First-principles data

We ran r2SCAN+D3(BJ) on In4 S3 Se3 (space group P2/m) and found that its lattice parameter a is 6.707 Å, its lattice constant b is 3.876 Å, its c-axis lattice parameter is 9.346 Å, its density is 5.416 g cm⁻³, its average distance from each atom to its closest neighbor is 2.614 Å and its β (conventional cell) is 91.00 deg.
We ran rev-vdW-DF2 on B5 Ga1 N3 P3 (space group P-6m2) (external pressure of 1 GPa) and found that its electron effective mass m* is 0.35 mₑ.
We ran SevenNet-0 (machine-learned potential) on zinc tin trioxide (space group C2/m) (remark: without LO-TO splitting) and found that its maximum zone-center phonon frequency (no LO-TO splitting) is 631 cm-1.
We ran PET-OMat-S (machine-learned potential) on GeSi5N8 (space group Pm) (+1% uniaxial strain along [100]) and found that its total energy per atom referenced to zero strain is 0.919 meV/atom and its uniaxial stress σ (positive in tension) is 2.751 GPa.
We ran r²SCAN on InGaS3 (space group R3c) and found that its theoretical minimum direct band gap is 0.991 eV. In the lab, InGaS3 (P61) shows a band gap of 2.73 eV (imaging spectroscopic ellipsometry).
We ran PBE+D3 on 4H-stannic sulfide and found that its ΔE (vs. Fd-3m phase) is -2.95 meV/atom.
When Li2 Nb1 O6 Ta1 (space group R3) is calculated with HSE06@PBE, the theoretical band gap is 5.47 eV.
We ran LDA on Se4 Sn1 Zr1 (space group P-4m2) (external pressure of 3 GPa) and found that its cell volume per atom is 23.1 Å^3/atom.
When YGaAlN3 (space group Cm) (+0.75% uniaxial strain along [001]) is calculated with PBE, the lattice parameter a is 5.847 Å, the lattice constant b is 10.24 Å, the c-axis lattice parameter is 5.269 Å, the density is 4.793 g cm⁻³, the average distance from each atom to its closest neighbor is 1.983 Å and the shortest N–neighbor distance in the first coordination shell is 1.901 Å.
When BaSrZr2O6 (space group Amm2) (+3.6% biaxial strain in the (001) plane) is calculated with r²SCAN (remark: doubtful: the cell may not be fully relaxed), the electron effective mass m* is 0.53 mₑ.
We ran WC on ferric niobate (space group Cmcm) and found that its maximum site-projected spin moment is 3.882 μ_B.
We ran PBEsol+D3 on MgCdZn2O4 (space group Amm2) and found that its cell volume per atom is 13.2 Å^3/atom.
When vacancy-ordered double perovskite cesium hexachlorotellurate(IV) (ε_biax = +2% in the (001) plane) is calculated with PET-MAD-S 1.6+D3(BJ) (machine-learned potential), the total energy per atom referenced to zero strain is 1.229 meV/atom and the mean in-plane normal stress in the tension-positive convention is 0.326 GPa.
When N4 Ti1 Zr3 (space group Pm-3m) is calculated with r²SCAN, the mean density of states in a window of roughly ±0.2 eV centred on EF is 0.392 states/eV per atom, the Voigt–Reuss–Hill shear modulus is 164.6 GPa, the VRH Young's modulus is 409.5 GPa, the c11 is 556.6 GPa, the c12 is 122.2 GPa and the c44 is 136.5 GPa.
We ran PBE on Cs1 Lu1 Mn2 O6 (space group P-6m2) (external pressure of 6 GPa) and found that its cell volume per atom is 12.3 Å^3/atom.
When RbCuO (space group I4/mmm) (on the lattice of KCuO) is calculated with PBEsol+U, the theoretical minimum direct band gap is 1.546 eV.
We ran vdW-DF-C09 on Si2 Ti1 Zr1 (space group P2_1/m) (ε_biax = +0.8% in the (001) plane) and found that its mean density of states in a window of roughly ±0.2 eV centred on EF is 0.300 states/eV per atom.
We ran PBE on Hg2 Mg3 Te6 Zn1 (space group P3m1) and found that its formation enthalpy is -0.57 eV per atom.
We ran LDA on Ba2 Cl2 N2 Si1 (space group C2/m) and found that its electron effective mass m* is 0.46 mₑ.
We ran PBE on hafnium(IV) carbide (space group P3m1) and found that its density is 9.659 g cm⁻³, its average distance from each atom to its closest neighbor is 1.930 Å, its lattice parameter a is 3.486 Å, its c-axis lattice parameter is 9.337 Å and its first-shell ⟨d⟩ at the Hf site is 2.175 Å. Measurements on HfC (cubic, Fm-3m) find a density of 12.76 g/cm³ (theoretical (fully dense)).
When GeSnSSe (space group Pmm2) is calculated with PET-OMAD-S (machine-learned potential), the min. optical phonon freq. at Γ (imag. as negative) is -35.54 cm-1.
When Ga1 In1 Te2 (space group P-6m2) is calculated with HSE06, the theoretical minimum direct band gap is 1.036 eV.
We ran PBE on C6 Pb1 Si5 (space group P3m1) (remark: doubtful: the gap is so narrow that the bands may be crossed or inverted) and found that its theoretical minimum direct band gap is 1.016 eV.
When a two-dimensional crystal of Sb1 Sc1 Se2 Te1 (+0.5% in-plane biaxial strain) is calculated with PBEsol, the total energy per atom referenced to zero strain is 0.382 meV/atom and the average in-plane stress σ2D (+ tensile, − compressive) is 0.440 N/m.
We ran WC on CuPtMn2 (space group F-43m) (remark: not the ground state) and found that its magnetic moment is 1.81 μB per atom.
We ran PET-OMat-S+D3(BJ) (machine-learned potential) on Ge1 O3 Sn1 (space group C2/m) (ε_biax = -0.75% in the (001) plane) and found that its total energy per atom referenced to zero strain is 0.976 meV/atom and its mean in-plane normal stress in the tension-positive convention is -1.556 GPa.
We ran r²SCAN on Nb1 O8 Ta2 Ti1 (space group Immm) (external pressure of 2 GPa) and found that its cell volume per atom is 11.4 Å^3/atom.
When Cd1 Se2 Zn1 (space group R3m) (ε_biax = +2% in the (0001) plane) is calculated with HSE06@PBE, the theoretical band gap is 1.67 eV. Experiment gives unstrained Cd1 Se2 Zn1 (alloy, F-43m) a band gap of 2.1 eV (experimental value quoted from Adachi's 2009 compilation).
We ran PBE on A15 Ti3Ir (-0.8% uniaxial deformation along [111]) and found that its min. optical phonon freq. at Γ (imag. as negative) is 102.4 cm-1.
We ran r²SCAN on GaSb (space group P6/mmm) and found that its theoretical band gap is 0.00 eV. Experimentally, GaSb (F-43m) has a band gap of 0.67 eV (298 K).
We ran HSE06@PBE on Pb1 Se4 Sn1 Zn1 (space group I-4) (+1% uniaxial deformation along [001]) and found that its theoretical band gap is 1.18 eV.
We ran r2SCAN+D3(BJ) on S1 Se1 Sn1 (space group P3m1) (P3m1 chemical order, 20% hetero-pairs) and found that its cell volume per atom is 24.6 Å^3/atom.